ZrAgSi [No. 187]
functional: PET-OMAD-S (machine-learned potential)
elastic tensor component C44: 84.58 GPa
VRH Poisson's ratio: 0.300
polycrystalline longitudinal sound velocity: 5.434 km/s
polycrystalline shear wave velocity: 2.903 km/s
Debye temperature Θ_D from the average sound velocity: 374.2 K

Sc₂Se₃ [No. 164]
functional: PET-MAD-S 1.6+D3(BJ) (machine-learned potential)
formation enthalpy: -1.9 eV/atom

Ba2InAsO6 [Fm-3m]
functional: HISS+SOC
CBM effective mass: 0.23 mₑ

La₂PtSi₂Ge [No. 25]
functional: GGA-PBEsol
theoretical E_g: 0.0 eV

Mg₃N₂ [No. 194]
functional: LDA
lowest optical phonon frequency at Γ (imaginary shown as negative): 140.1 cm⁻¹

Fr₂MgH₄ [No. 139]
functional: r²SCAN
static dielectric constant: 11

KSnAs [No. 156]
functional: LDA
Debye temperature Θ_D from the average sound velocity: 214.9 K

W₃RuN₄ [No. 164]
functional: PET-MAD-S 1.6 (machine-learned potential)
formation enthalpy: -0.1 eV/atom

FrRbAg₂Te₂ [No. 164], at 1.5 GPa
functional: HISS
theoretical E_g: 1.7 eV

CsNaS [No. 129]
functional: r²SCAN
volume: 30 Å³ per atom
expt.: volume = 30.43 Å³/atom (diffraction)

gamma-P₃N₅
functional: PET-MAD-S 1.6 (machine-learned potential)
volume: 9 Å³ per atom
expt.: volume = 9.25 Å³/atom (diffraction)

CaMn2P2 [P-3m1], +1.5% uniaxial strain along [0001]
functional: TPSS
density of states N(E) averaged over approximately E_F ± 0.2 eV: 0.613 states/eV per atom
spin polarisation of the electronic states near the Fermi level: 19.18 %
highest spin moment of any atom: 2.139 Bohr magnetons
expt.: CaMn2P2 (P-3m1): ordered moment = 4.2 μB (for Mn, give or take 0.5, at a low temperature, by neutron diffraction, on a single crystal)